Calculated properties

Formula, Space group, Case, Method, Result, observed
K2GaO2F, P-3m1, -, BEEF-vdW, calculated min. direct gap 3.000 eV, -
Li2ZnGeS4, I-42m, -, DFT-HSE06, calculated min. direct gap 3.411 eV, "Li2ZnGeS4 (β, monoclinic, Pc): band gap = 3.49 eV"
NiAs-type MgTe, P63/mmc, -1.5% biaxial strain in the (11-20) plane, DFT-HSE06, calculated min. direct gap 2.680 eV, unstrained MgTe (F-43m): band gap = 3.67 eV (2 K)
In5Sb3S3, Pmm2, -, DFT-HSE06, calculated min. direct gap 0.349 eV, -
Si7C, I-42m, external pressure of 2.5 GPa, sX-LDA, calculated min. direct gap 0.619 eV, -
LiNbOsPb, F-43m, -, HSE03, calculated min. direct gap 1.685 eV; harmonic average of the effective mass of holes over crystal directions 0.450 m₀, -
CsK2InCl4, P2/m, fixed RbK2InCl4 cell, DD-RSH-CAM, calculated min. direct gap 5.916 eV, -
ZnAl2GeO6, R3, fixed ZnAl2SnO6 cell, DD-r2SCANH, calculated min. direct gap 6.420 eV, -